At the DFT (PBEsol) level, RbPbI₃ (space group Pm-3m, #221) (at 2 gigapascals) shows a computed smallest direct gap of 0.629 eV.
According to PET-OMat-S (machine-learned potential), IrCu (space group P-6m2, #187) has a formation energy per atom of 0.11 eV atom⁻¹.
In experiments on In0.5Ga0.5N (alloy, wurtzite, P63mc), the band gap is 1.75 eV (film, 295 K, optical absorption). At the GW (G₀W₀@PBE) level, InGaN₂ (space group P3m1, #156) (lattice fixed to that of InAlN₂) shows a computed electronic band gap of 1.05 eV.
Measurements on Au (Fm-3m) find a volume of 16.96 Å³/atom (diffraction). At the AM05 level, body-centered cubic Au shows a mean atomic volume of 17.2 Å3/atom.